DFT (LDA) predicts that GeSi2 (P-3m1) (+1% biaxial strain in the (0001) plane) (remark: without LO-TO splitting) has a top optical phonon of 497 cm-1.
DFT (PBEsol) predicts that Y₂ScInN₄ (P2/m, no. 10) ((010) in-plane biaxial strain of -1%) (remark: without LO-TO splitting) has a top optical phonon of 582 cm-1.
DFT (PBE) predicts that wurtzite ZnTe (P63mc) (remark: without LO-TO splitting) has a top optical phonon of 171 cm-1. As measured, ZnTe (F-43m) has a highest zone-centre phonon of 176.8 cm⁻¹ (inelastic neutron scattering at room temperature).
PET-OMat-S (machine-learned potential) gives Ga3Al3As5Sb (P3m1) (+1% biaxial strain in the (0001) plane) (remark: without LO-TO splitting) a top optical phonon of 359 cm-1.
EAM (force field) gives Pt7Au (Fm-3m) (remark: without LO-TO splitting) a top optical phonon of 159 cm-1.
GFN1-xTB (tight binding) gives SnSi₅ (Imm2, no. 44) ((001) in-plane biaxial strain of -2%) (remark: without LO-TO splitting) a top optical phonon of 493 cm-1.
DFT (PBEsol) predicts that CaF2 (Fm-3m) (+2.4% biaxial strain in the (001) plane, other dimensions held) (remark: without LO-TO splitting) has a top optical phonon of 311 cm-1. Experimentally, unstrained CaF2 (fluorite, Fm-3m) has a highest zone-centre phonon of 320 cm⁻¹ (Raman spectroscopy).
SevenNet-0+D3(BJ) (machine-learned potential) gives In6GaPAs6 (Imm2) (remark: without LO-TO splitting) a top optical phonon of 303 cm-1.